We ran PET-OMat-S (machine-learned potential) on PbGe9 in Imm2 and found that its G_Hill is 33.73 GPa and its VRH-averaged elastic modulus E is 82.80 GPa. We ran PBE on Ti2AlKO6 in P4/mmm (on the lattice of KScTi2O6) and found that its average distance from each atom to its closest neighbor is 2.059 Å and its average Al-site bond length (12 nearest neighbors) is 2.567 Å. We ran PBE+D3(BJ) on BiTaF8 in Cmmm and found that its crystallographic density Dx is 6.454 g/cc, its average distance from each atom to its closest neighbor is 2.016 Å, its a-axis length is 5.216 Å, its b-axis lattice constant is 7.242 Å, its unit-cell edge length c is 7.382 Å and its average Bi-site bond length (2 nearest neighbors) is 2.231 Å. When In2PO5 in P-1 (-1.5% biaxial strain in the (001) plane) is calculated with PBEsol, the longest O–neighbour distance in the first coordination sphere is 2.246 Å and the ε⊥ (normal to the (001) plane) is 1.169 %. When ZnHgCdS3 in P3m1 is calculated with GW (G₀W₀@PBEsol), the calculated minimum direct band gap is 1.014 eV. We ran PBEsol on In2HgTe4 in Ama2 and found that its energy relative to the ordered I-4 structure is 13.08 meV per atom. We ran r2SCAN on cubic caesium lead bromide in Pm-3m and found that its harmonic average of the effective mass of holes over crystal directions is 0.175 m_0. In experiments on CsPbBr3 (Pnma), the hole mass is 0.24 m_e (single crystal, angle-resolved photoelectron spectroscopy). We ran BLYP on Sc2YN3 in I4/mmm (+2.4% biaxial strain in the (001) plane) and found that its average volume per atom is 13.5 Å3/atom. We ran PET-OMAD-S (machine-learned potential) on alpha-caesium tin iodide (-1.6% uniaxial strain along [001]) and found that its average volume per atom is 45.2 Å3/atom. In the lab, unstrained CsSnI3 (Pnma) shows a volume of 43.59 Å³/atom (300 K, diffraction). When silver(I) nitrite in Imm2 (-1.2% uniaxial strain along [100]) is calculated with r²SCAN+D4, the average volume per atom is 12.8 Å3/atom. Experiment gives unstrained AgNO2 (Imm2) a volume of 14.10 Å³/atom (diffraction). We ran PBEsol on YZr2 in R-3m and found that its density of states within about 0.2 eV of the Fermi energy is 1.364 states/eV per atom and its average Fermi velocity is 2.783 10⁵ m/s. We ran MEAM (force field) on CoPd in P-3m1 (-1% biaxial strain in the (0001) plane) (remark: not the ground state) and found that its average volume per atom is 12.9 Å3/atom. We ran optB86b-vdW on PtCo2RuSi8 in Pmmm (remark: doubtful: it includes the strain energy of another functional's geometry) and found that its formation energy is -0.40 eV per atom. We ran r²SCAN+SOC on A7 elemental antimony (started as R-3m) (remark: doubtful) and found that its density of states within about 0.4 eV of the Fermi energy is 0.176 states/eV per atom. When SnAu2S3 in Cc is calculated with PET-OMat-S (machine-learned potential), the average volume per atom is 33.0 Å3/atom. We ran PBEsol on Ni4FeYSe8 in F-43m (at 1.5 GPa) and found that its calculated energy gap is 0.00 eV.